In4AlAs2Sb3 in Imm2, (100) surface, 6.6 Å film by hybrid DFT (HSE06) → calculated smallest direct gap 1.144 eV
Cd3Zn2Te5 (010) in Cm, 6.7 Å film by hybrid DFT (HSE06) → calculated smallest direct gap 2.376 eV [experiment: Zn0.40Cd0.60Te (alloy, F-43m): band gap 1.84 eV (film, 4.5 K, exciton photoluminescence plus binding energy)]
CaZnSn in Pnma, (001) surface, 4.0 Å film by DFT (r2SCAN) → calculated smallest direct gap 0.613 eV
CdHg4S5 (010) in Cm, 6.2 Å film by HSEsol → calculated smallest direct gap 1.811 eV
V3AgS6 (11-20) in R-3, 10.9 Å film by hybrid DFT (HSE06) (remark: doubtful) → calculated smallest direct gap 0.226 eV
LaTlI in P-3m1, two-dimensional crystal, 2 layers by DFT (LDA) → calculated smallest direct gap 0.768 eV
GaAl4N2P3 (100) in I-4m2, 5.4 Å film by mBEEF (remark: doubtful: the gap is so narrow that the bands may be crossed or inverted) → calculated smallest direct gap 0.324 eV
Sn2Zr3Se8 in C2/m by HISS → calculated smallest direct gap 1.708 eV, hole mass (harmonic mean over directions) 0.488 m_e
NaBH3 (110) in P-1, 11.2 Å film by hybrid DFT (HSE06) → calculated smallest direct gap 5.589 eV
Ga4Se3S in Cm by DFT (r2SCAN) → calculated smallest direct gap 1.616 eV
stannous sulfide (100) in P4/nmm, 10.4 Å film by DFT (LDA) → calculated smallest direct gap 0.676 eV [experiment: bulk SnS (orthorhombic layered Pmcn, Pnma): smallest direct gap 1.29 eV (300 K, polarised photoluminescence)]
CsC in Pnma by vdW-DF2 → calculated smallest direct gap 2.965 eV
zirconium(IV) oxide, (001)-oriented film, about 8 Å thick by PBE0@PBE → calculated smallest direct gap 6.548 eV
BaSeS in Cmcm by GLLB-SC → calculated smallest direct gap 2.360 eV
copper aluminum selenide (11-20) in R3m, 11.9 Å film by hybrid DFT (HSE06) → calculated smallest direct gap 1.667 eV [experiment: bulk CuAlSe2 (chalcopyrite, I-42d): band gap 2.7 eV (direct)]
ZrSeTe in Cm, two-dimensional crystal, 1 layer by HSE06+D3(BJ) → calculated smallest direct gap 0.301 eV
MgZnSe2 in Pmc21 by HSEsol → calculated smallest direct gap 2.783 eV, hole mass (harmonic mean over directions) 0.427 m_e
LaSeO3F (001) in P2_1/m, 6.7 Å film by hybrid DFT (HSE06) → calculated smallest direct gap 6.090 eV
Zn5S2SeTe2 in I-4m2, (100) surface, 4.0 Å film by hybrid DFT (HSE06) → calculated smallest direct gap 2.632 eV
Rb2TiBr4I2 in C2/m by hybrid DFT (HSE06) → calculated smallest direct gap 2.362 eV
BiSb2GaSe6 in Cm by r2SCAN+rVV10 → calculated smallest direct gap 0.754 eV
Lu4Hf3O12 (110) in P-1, 7.8 Å film by DFT (r2SCAN) → calculated smallest direct gap 4.258 eV
Rb2NaRhF6 in Fm-3m by hybrid DFT (HSE06) → calculated smallest direct gap 4.522 eV
KNaPdSe2 (110) in Cmc2_1, 10.7 Å film by HISS → calculated smallest direct gap 0.331 eV
Cs2PtH4 in P42/mnm, (100) surface, 9.1 Å film by hybrid DFT (HSE06) → calculated smallest direct gap 3.945 eV
Po3Bi2 in R-3m, two-dimensional crystal, 2 layers by r2SCAN+D3(BJ) → calculated smallest direct gap 0.512 eV
Mo2SSe2Te in C2/m, two-dimensional crystal, 2 layers by HSE06+D3 → calculated smallest direct gap 1.814 eV
La2GeI2 in P-3m1, two-dimensional crystal, 1 layer by HSE06+D3(BJ) → calculated smallest direct gap 0.826 eV, hole mass (harmonic mean over directions) 0.599 m_e
AlZrTaO6 (100) in P4_2nm, 9.3 Å film by hybrid DFT (HSE06) → calculated smallest direct gap 4.784 eV
Na2PtI6 in R-3, two-dimensional crystal, 2 layers by r2SCAN+D3(BJ) → calculated smallest direct gap 1.586 eV
K2CuIrH6 (11-20) in P-3m1, 11.3 Å film by DFT (PBEsol) → calculated smallest direct gap 1.373 eV
Rb2Cd2SSe2 (110) in C2/m, 4.1 Å film by HISS → calculated smallest direct gap 3.308 eV